Computed values

Ti8Al4CN3 (P-3m1), +1% biaxial strain in the (0001) plane / CHGNet 0.3.0 (machine-learned potential) / mean atomic volume: 13.6 Å3/atom
HfZr4O10 (R-3m), at 5 GPa / DFT (r2SCAN) / mean atomic volume: 10.7 Å3/atom
Pb3Ga8 (Immm) / PET-OMat-S (machine-learned potential) / mean atomic volume: 23.4 Å3/atom
GaNbO4 (C2/m), (010)-plane biaxial strain: +0.75% / DFT (PBEsol) / mean atomic volume: 12.6 Å3/atom [measured: unstrained GaNbO4 (C2): volume = 12.59 Å³/atom (diffraction)]
TaMoN2 (P3m1) / optB88-vdW / mean atomic volume: 12.7 Å3/atom
Ni6MnO8 (R-3m), (0001)-plane biaxial strain: +1% / DFT (PBE) / mean atomic volume: 9.8 Å3/atom [measured: unstrained Ni6MnO8 (Fm-3m): volume = 9.60 Å³/atom (diffraction)]
BaVSe3 (P6_3/mmc), ↑↓↑↓ spin stacking of (0001) planes / DFT (PBEsol) / mean atomic volume: 23.7 Å3/atom [measured: BaVSe3 (P63/mmc): volume = 24.87 Å³/atom (diffraction)]
LiMg2 (P6_3/mmc), uniaxial strain ε = +1% along [0001] / DFT (PBEsol) / mean atomic volume: 21.4 Å3/atom
IrPdNi2Si4 (Pm) / SevenNet-0 (machine-learned potential) / mean atomic volume: 13.6 Å3/atom
In3Ga2AlAsN5 (P3m1), at 2 GPa / DFT (PBEsol) / mean atomic volume: 14.8 Å3/atom
NiIr (Fd-3m) / DFT (PBE) / mean atomic volume: 13.0 Å3/atom
Ca2CrP2O9 (P2_1/m) / PBE+U / mean atomic volume: 12.3 Å3/atom
CoNiGeSi (Pmm2), (010)-plane biaxial strain: +2.4% / DFT (PBEsol) / mean atomic volume: 11.9 Å3/atom
YRu2Si2 (I4/mmm) / PET-OMat-S (machine-learned potential) / mean atomic volume: 16.7 Å3/atom
TaNb3VN5 (Cm), (001)-plane biaxial strain: -2.4% / DFT (PBEsol) / mean atomic volume: 9.9 Å3/atom
NbCd3 (Pm-3m) / DFT (r2SCAN) / mean atomic volume: 19.6 Å3/atom [measured: volume = 18.72 Å³/atom (diffraction)]
Ag5NiSn2 (Pmm2) / PET-OMat-S (machine-learned potential) / mean atomic volume: 18.3 Å3/atom
NbTi3C4 (R-3m), (0001)-plane biaxial strain: +2% / GFN1-xTB (tight binding) / mean atomic volume: 9.6 Å3/atom
BaSrHf2O6 (P4/mmm) / DFT (PBEsol) (remark: doubtful) / mean atomic volume: 14.2 Å3/atom
Ta3Nb2C5 (C2/m) / DFT (r2SCAN) / mean atomic volume: 11.2 Å3/atom
LiTi2Se4 (Fd-3m) / GFN1-xTB (tight binding) / mean atomic volume: 19.9 Å3/atom
Na3AlCSe (Ima2), (001)-plane biaxial strain: -1% / DFT (PBEsol) / mean atomic volume: 19.7 Å3/atom
BaCd2S3 (Cmmm) / optB88-vdW / mean atomic volume: 28.0 Å3/atom
Ti2CuAl (Pmmm) / EAM (force field) (remark: doubtful: it relaxed to a cell whose proportions differ from the given one's by over 8%) / mean atomic volume: 16.1 Å3/atom
NbTi3O8 (P2/m), (010)-plane biaxial strain: -1% / DFT (PBEsol) / mean atomic volume: 10.6 Å3/atom
Zn2In2O5 (P63/mmc) / DFT (PBE) / mean atomic volume: 13.5 Å3/atom
rock-salt LaSe (Fm-3m), at 3 GPa / DFT (PBE) / mean atomic volume: 27.3 Å3/atom [measured: LaSe (Fm-3m) at ambient pressure: volume = 27.82 Å³/atom (diffraction)]
MgCd3Zn4O8 (Cm) / MACE-MPA-0 (machine-learned potential) / mean atomic volume: 13.9 Å3/atom
SnGeSi4N8 (Pm), +1.6% biaxial strain in the (001) plane / DFT (PBE) / mean atomic volume: 12.1 Å3/atom
Sn2ZnS3 (P-3m1) / DFT (r2SCAN) / mean atomic volume: 21.6 Å3/atom
Fe6Co5Ni (Cmmm), (100)-plane biaxial strain: +1% / DFT (PBE) / mean atomic volume: 11.6 Å3/atom
TiSnS4 (P-4m2) / DFT (PBE) / mean atomic volume: 20.9 Å3/atom